hexagonal Ni7B3 (P63mc) by r²SCAN -> cell volume per atom 8.9 Å3/atom
cubic PtSbTe (P213) by a Pourbaix diagram (r²SCAN, with tabulated energies of ions and oxides) -> fraction of non-O, non-H atoms dissolved or released as gas at pH 1 and 0.8 V 33 %, PBR based on oxygen-containing solid products (pH 1, 0.8 V) 0.5, ΔG_pbx (pH 1, 0.8 V) 0.81 eV atom⁻¹
orthorhombic CaPt3Ge2 (Imma) by r²SCAN -> calculated bandgap energy 0.00 eV
Mn4SbTe3 (P-43m) by r²SCAN -> net magnetic moment μ 0.00 μB/atom